compound & space group & case & functional & average volume per atom [Å3/atom] & experiment \\
\hline
C$_{5}$H$_{5}$NO$_{3}$S & P2$_{1}$/c, No. 14 & at 6 GPa & HSE06+D3(BJ) & 8.0 & C5H5NO3S (P21/c) at ambient pressure: volume 10.26 Å³/atom (298 K, diffraction) \\
MgCu2In2S5 & P1 & Cm order & r2SCAN meta-GGA & 21.5 & - \\
BaNa$_{2}$GeSSe$_{3}$ & Cm, No. 8 & - & r2SCAN meta-GGA & 26.9 & - \\
AgAlSiTe$_{4}$ & I-4, No. 82 & +2.4% uniaxial strain along [001] & DFT (PBEsol) & 29.7 & - \\
Cd$_{2}$Zn$_{3}$Se$_{3}$Te$_{2}$ & R3m, No. 160 & - & Stillinger-Weber (force field) & 26.8 & - \\
Sc$_{2}$ZrTaN$_{4}$ & P2/m, No. 10 & +0.75% uniaxial strain along [001] & DFT (PBEsol) & 11.1 & - \\
RbSbV$_{2}$O$_{6}$ & I-42m, No. 121 & - & SevenNet-0 (machine-learned potential) & 12.0 & - \\
InAl$_{2}$BP$_{4}$ & Imm2, No. 44 & - & MACE-MPA-0 (machine-learned potential) & 19.6 & - \\
magnesium aluminate (MgAl$_{2}$O$_{4}$) & Cmce, No. 64 & - & r2SCAN meta-GGA & 10.2 & MgAl2O4 (Fd-3m): volume 9.45 Å³/atom (diffraction) \\
TaW$_{3}$S$_{5}$Te$_{3}$ & P3m1, No. 156 & -2.25% biaxial strain in the (0001) plane & r2SCAN+D3(BJ) & 20.1 & - \\
Sr$_{2}$MnGa$_{2}$O$_{6}$ & R-3m, No. 166 & at 5 GPa & MACE-MPA-0 (machine-learned potential) & 14.4 & - \\
Zn3Hg5Se4Te4 & Cm & P1 order with 58% unlike pairs & r2SCAN meta-GGA & 29.8 & - \\